Computed values

formula; symmetry; case; experiment; theory; result
C15 MgCu2; -; at 5 GPa; -; PW91; density of states within about 0.2 eV of the Fermi level 0.409 states/eV per atom
tetragonal perovskite SRO; I4/mcm; +0.5% biaxial strain in the (110) plane; unstrained SrRuO3 (Pnma): ordered moment = 1.4 μB (for Ru, neutron powder diffraction); r²SCAN; "density of states within about 0.2 eV of the Fermi level 0.261 states/eV per atom; spin polarisation near the Fermi level -84.49 %; largest spin moment on one atom 1.436 μB; energy relative to the unstrained cell 0.669 meV/atom; mean in-plane stress, positive in tension 1.939 GPa"
rock-salt lanthanum monosulfide; -; -; melting point = 2300 °C, or 2573 K; GGA-PBEsol; "density of states within about 0.2 eV of the Fermi level 0.547 states/eV per atom; mean Fermi velocity 7.215 10⁵ m/s; melting point 2571 K"
gallium; Cmce; +0.5% biaxial strain in the (100) plane; -; GGA-PBEsol; "density of states within about 0.2 eV of the Fermi level 0.209 states/eV per atom; mean Fermi velocity 7.977 10⁵ m/s"
TaMoSSe3; P3m1; -0.5% biaxial strain in the (0001) plane; -; DFT-LDA; density of states within about 0.2 eV of the Fermi level 0.450 states/eV per atom
MnFeCo2Ni4; Pmm2; +1.5% shear strain between [010] and [001]; -; GGA-PBEsol; "density of states within about 0.2 eV of the Fermi level 0.986 states/eV per atom; spin polarisation near the Fermi level -8.75 %; largest spin moment on one atom 2.901 μB; energy relative to the unstrained cell 1.125 meV/atom; shear stress 2.284 GPa"
C5Si3; P3m1; at 2 GPa; -; r²SCAN; density of states within about 0.2 eV of the Fermi level 0.175 states/eV per atom
ZrSnTe4; P-3m1; -; -; DFT-LDA; density of states within about 0.2 eV of the Fermi level 0.367 states/eV per atom